{"formula": "orthorhombic silicon diphosphide", "sg": "#62", "lab value": "SiP2 (Pa-3): volume = 15.36 Å³/atom (diffraction)", "xc": "MACE-MPA-0+D3(BJ) (machine-learned potential)", "mean atomic volume [Å³/atom]": 19}
{"formula": "TiNb2Mo3", "sg": "P4/mmm", "case": "(110) surface, 9.0 Å film", "xc": "GGA-PBEsol", "E_vac − EF [eV]": 4.6}
{"formula": "B19 AuTi martensite", "lab value": "ordered moment = 0.15 μB (for Ti, at 2 K, by neutron diffraction, on a polycrystal)", "xc": "HISS", "electronic density of states near the Fermi level (within about 0.4 eV) [states/eV per atom]": 0.487, "spin polarization near the Fermi level [%]": -9.61, "maximum local spin moment [μ_B]": 1.212}
{"formula": "magnesium manganese germanide MgMnGe", "sg": "#129", "case": "(100) slab, 3.8 Å slab", "xc": "r²SCAN", "E_vac − EF [eV]": 4.0}
{"formula": "GeTe (germanium telluride)", "case": "2D form", "xc": "HSE", "electron affinity χ [eV]": 3.7}
{"formula": "cuprite cuprous oxide", "case": "(311) slab, 3.8 Å slab", "xc": "r2SCAN+D4", "remark": "doubtful: it includes the strain energy of another functional's geometry", "surface energy [J m-2]": 1.1}
{"formula": "Fe6Ga2Al intermetallic", "sg": "#12", "case": "(100) slab, 5.9 Å slab", "xc": "r²SCAN", "magnetic moment per atom [Bohr magnetons per atom]": 1.8}
{"formula": "Sc2AsSb", "sg": "R-3m", "case": "Ge substituting for Sb, 1 in 7", "xc": "GGA-PBEsol", "substitution energy [eV]": 0.7}
{"formula": "NbNi2Al intermetallic", "sg": "#194", "case": "neutral vacancy on the Al sublattice (VAl), 32-atom simulation cell", "xc": "HSE", "electronic density of states near the Fermi level (within about 0.4 eV) [states/eV per atom]": 0.410}
{"formula": "Ti2Ir3Rh3 intermetallic", "sg": "#187", "xc": "HISS", "electronic density of states near the Fermi level (within about 0.4 eV) [states/eV per atom]": 0.536}
{"formula": "LaRu2Ge2", "sg": "I4/mmm", "case": "(100) surface, 4.3 Å film", "xc": "r²SCAN", "electronic density of states near the Fermi level (within about 0.2 eV) [states/eV per atom]": 0.981}
{"formula": "Fe2NiGa intermetallic", "sg": "#123", "case": "neutral Fe-on-Ga antisite defect (FeGa), 32-atom simulation cell", "xc": "GGA-PBEsol", "average outward relaxation of the first-neighbor shell around the defect [Å]": -0.015, "displacement d_max of the most displaced host atom [Å]": 0.020}
{"formula": "KLi2AcBi2 intermetallic", "sg": "#164", "case": "(11-20) slab, 9.8 Å slab", "xc": "GGA-PBEsol", "electron affinity χ [eV]": 2.8}
{"formula": "CaSc2Pd2 intermetallic", "sg": "#127", "case": "(100) slab, 7.8 Å slab", "xc": "HISS", "E_vac − EF [eV]": 3.6}
{"formula": "cadmium hafnium fluoride CdHfF6", "case": "(001)-oriented film, thickness ≈ 8 Å, Cl substituted for the outermost F", "xc": "GGA-PBEsol", "E_vac − E_VBM [eV]": 8.3}
{"formula": "CuAu-type copper indium sulfide", "case": "Nb substitutional on In (NbIn), 1/8 substitution", "lab value": "undoped CuInS2 (phase not stated): band gap = 1.45 eV (photocathode material)", "xc": "HISS", "calculated maximum bandgap in the neighbourhood of the Fermi energy [eV]": 1.154, "calculated energy gap between occupied and unoccupied states [eV]": 0.858}
{"formula": "TlSn2Br5", "sg": "Fmmm", "case": "Cd substituting for Tl, 1 in 4", "xc": "r²SCAN", "net spin magnetic moment per cell [μ_B]": 1.001, "maximum local spin moment [μ_B]": 0.341}
{"formula": "Mg3La3PdAu2 intermetallic", "sg": "#189", "xc": "HSE", "electronic density of states near the Fermi level (within about 0.2 eV) [states/eV per atom]": 0.740}
{"formula": "lithium calcium cobalt hydride LiCaCoH6", "sg": "#216", "case": "(110) slab, 7.1 Å slab", "xc": "HSEsol", "calculated minimum direct band gap [eV]": 4.253}
{"formula": "LaCuGa3", "sg": "Fmm2", "lab value": "LaCuGa3 (I4mm): Debye temperature = 328 K (powder, calorimetric, heat capacity)", "xc": "r²SCAN", "elastic Debye temperature θD [K]": 329.0}
{"formula": "Ga2Al3", "sg": "R-3m", "case": "Sn substituting for Al (next to 6 Al and 6 Ga), 1 in 21", "xc": "GGA-PBEsol", "substitution energy [eV]": 0.5}
{"formula": "Mn2Fe5Co intermetallic", "sg": "#187", "xc": "MACE-MPA-0 (machine-learned potential)", "mean atomic volume [Å³/atom]": 11}
{"formula": "Ti3Cr3CN5", "sg": "P3m1", "case": "B substituting for N (site 1 of 5), 1 in 20", "xc": "r²SCAN", "remark": "not the ground state", "electronic density of states near the Fermi level (within about 0.4 eV) [states/eV per atom]": 0.355, "spin polarization near the Fermi level [%]": 38.07, "maximum local spin moment [μ_B]": 2.598}
{"formula": "tin silicide SnSi7", "sg": "#11", "xc": "r2SCAN+SOC", "electronic density of states near the Fermi level (within about 0.4 eV) [states/eV per atom]": 0.115}
{"formula": "HfNi6Si4", "sg": "P-6m2", "case": "neutral Si vacancy (9-fold site), 33-atom cell, from the pure elements", "xc": "HSE", "remark": "doubtful: it includes the strain energy of another functional's geometry", "defect formation energy [eV]": 3.1}
{"formula": "Y6GaTe5", "sg": "C2/m", "xc": "r²SCAN", "mean atomic volume [Å³/atom]": 29}
{"formula": "palladium tin antimonide Pd6SnSb2", "sg": "#189", "case": "neutral vacancy on the Pd sublattice (VPd) (12-fold site), 27-atom simulation cell", "xc": "r²SCAN", "average outward relaxation of the first-neighbor shell around the defect [Å]": -0.036, "displacement d_max of the most displaced host atom [Å]": 0.096}
{"formula": "Ti3RhPt2 intermetallic", "sg": "#123", "case": "(101) slab, 10.9 Å slab", "xc": "mBEEF", "E_vac − EF [eV]": 4.4}
{"formula": "palladium copper antimonide Pd5Cu2Sb", "sg": "#139", "case": "(100) slab, 8.1 Å slab", "xc": "GGA-PBEsol", "E_vac − EF [eV]": 4.9}
{"formula": "Al4P2AsSb", "sg": "#156", "xc": "r2SCAN+rVV10", "mean atomic volume [Å³/atom]": 23}
{"formula": "hafnium tantalum nitride Hf4TaN4", "sg": "#87", "case": "(001) slab, 4.5 Å slab", "xc": "r²SCAN", "E_vac − EF [eV]": 2.9}
{"formula": "hexagonal GaTe", "sg": "P63/mmc", "case": "Ta substituting for Te, 1 in 16", "xc": "r2SCAN+D3(BJ)", "substitution energy [eV]": 5.0}